DFT results

formula	symmetry	case	functional	remark	electron affinity [eV]	measured
ordered In0.5Ga0.5S	No. 160	atomically thin sheet, 3 monolayers	PBE+D3(BJ)	doubtful	4.3	-
(100) β-Ga2O3 surface	No. 12	6.0 Å thick	HSE06@PBE	-	4.5	electron affinity = 4 eV (single crystal, (100) face, photoemission spectroscopy)
Ga3AsSb2	P3m1	(11-20) surface, 6.3 Å film	DFT (PBEsol)	-	4.7	-
MgO	Fm-3m	(110) surface, 15.0 Å film	DFT (PBEsol)	-	2.6	MgO (Fm-3m): electron affinity = 1.2 eV
Al6C3SeS2	-	thin film exposing the (10-10) face, approximately 10 Å in thickness, {11-20}-oriented in the parent hexagonal frame, indium in place of the outermost aluminum	HSE06@PBE	-	3.3	-
(110) zinc blende GaAs surface	No. 216	8.0 Å thick	DFT (PBEsol)	-	4.1	electron affinity = 4.07 eV (single crystal, (110) face, photoelectric threshold minus gap)
(100) HfWO4 surface	No. 31	4.5 Å thick	DFT (PBE)	-	2.7	-
zinc-blende GaSb	F-43m	(110) surface, 11.0 Å film	PBE+D3(BJ)	-	4.1	electron affinity = 4.06 eV (single crystal, (110) face, photoelectric threshold minus gap)
ordered GeTe0.5Se0.5	No. 26	atomically thin sheet, 2 monolayers	rev-vdW-DF2	doubtful: the cells may differ in a second way, such as a distortion that only some of them made, so their differences needn't come from the stated change	3.9	-
(11-20) 2H-AuAlO2 surface	-	7.3 Å thick	HSE06@PBE	-	3.7	-
W3Te2S4	-	sheet	DFT (PBE)	-	3.5	-
(11-20) ordered In0.5Al0.5P0.5As0.5 surface	No. 160	10.3 Å thick	HSE06 hybrid DFT	-	4.0	-